{"compound": "MnN2Se2", "space_group": "P-3m1", "system": "(0001) biaxial strain, ε = +3%", "method": "LAK", "net moment [μB per atom]": 0.60}
{"compound": "FeNi5", "space_group": "Cmmm", "method": "mBEEF", "net moment [μB per atom]": 1.10}
{"compound": "MnCoZn4", "space_group": "Immm", "method": "DFT-PBEsol", "net moment [μB per atom]": 0.70}
{"compound": "Ru3Ge", "space_group": "Fm-3m", "system": "in the unit cell of Fe3Ge", "method": "DFT-r2SCAN", "net moment [μB per atom]": 0.43}
{"compound": "In2CoAu3Sn3", "space_group": "P3m1", "system": "in the unit cell of In2AgAu3Sn3", "method": "DFT-PBEsol", "net moment [μB per atom]": 0.20}
{"compound": "Ni7Ge", "space_group": "Fm-3m", "method": "rVV10", "net moment [μB per atom]": 0.31}
{"compound": "CoCuAl", "space_group": "Imma", "method": "DFT (LDA)", "net moment [μB per atom]": 0.27}
{"compound": "Co2Pt2Ni", "space_group": "Imm2", "method": "DFT-r2SCAN", "net moment [μB per atom]": 1.06}
{"compound": "Ba2RuBiO6", "space_group": "Fm-3m", "method": "DFT-PBEsol", "remark": "not the ground state", "net moment [μB per atom]": 0.30}
{"compound": "MnZn2Al6", "space_group": "P-62c", "method": "DFT-r2SCAN", "net moment [μB per atom]": 0.28}
{"compound": "Mn2HgC", "space_group": "R-3m", "method": "PBEsol+SOC", "net moment [μB per atom]": 1.14}
{"compound": "Fe2IrRh3Pt3", "space_group": "Cm", "system": "(010) biaxial strain, ε = +0.5%", "method": "DFT-PBEsol", "remark": "not the ground state", "net moment [μB per atom]": 0.71}
{"compound": "HfVBr6", "space_group": "P-31m", "system": "parallel magnetic moments", "method": "HSE06+D3(BJ)", "net moment [μB per atom]": 0.38}
{"compound": "MnPd2PtNi4", "space_group": "P4/mmm", "method": "rMS-RPBEl", "net moment [μB per atom]": 0.98}
{"compound": "WCo4", "space_group": "I4/m", "method": "rev-vdW-DF2", "net moment [μB per atom]": 0.72}
{"compound": "V2Pd2GeSi", "space_group": "Pmc21", "system": "on the lattice of Ta2Pd2GeSi", "method": "AM05", "net moment [μB per atom]": 0.31}
{"compound": "CsMnC3N3", "space_group": "Fm-3m", "system": "-1.5% strain applied along the [111] axis", "method": "DFT-HSE06", "net moment [μB per atom]": 0.12}
{"compound": "Co9ZnGa2", "space_group": "P4/mmm", "system": "(001) biaxial strain, ε = -4.5%", "method": "DFT-r2SCAN", "net moment [μB per atom]": 1.14}
{"compound": "USSe", "space_group": "Pnma", "system": "ε = +1.5% along [100], all other strain components zero", "method": "rVV10", "net moment [μB per atom]": 0.67, "expt.": "USSe (Pnma): net moment = 0.363 μB/atom (at 2 K, by SQUID magnetometry, on a single crystal)"}
{"compound": "VPtSSe3", "space_group": "P3m1", "system": "in the unit cell of TaPtSSe3", "method": "DFT-PBEsol", "net moment [μB per atom]": 0.18}
{"compound": "PuRu3C", "space_group": "Pm-3m", "method": "MS-PBEl", "net moment [μB per atom]": 0.76}
{"compound": "MnFeCo2Ni", "space_group": "Fmm2", "system": "(001) biaxial strain, ε = -1.2%", "method": "DFT-PBEsol", "net moment [μB per atom]": 1.44}
{"compound": "USbBi", "space_group": "P4/nmm", "method": "DFT-HSE06", "net moment [μB per atom]": 0.00}
{"compound": "Fe3Ir4Si", "space_group": "I4/mmm", "method": "HISS", "net moment [μB per atom]": 0.00}